Simulation summary

Within PET-OMat-S (machine-learned potential), tetragonal Co2 Fe1 Ir2 Mn1 Pb2 [P-4m2, no. 115] is found to have a K0 of 146 GPa.
Measurements on Nb2 O6 Sr1 (P21/c) find a volume of 13.18 Å³/atom (diffraction). trigonal Nb2 O6 Sr1 [P-31m, no. 162] was studied in vdW-DF-cx, where its atomic volume equals 14.4 Å³/atom.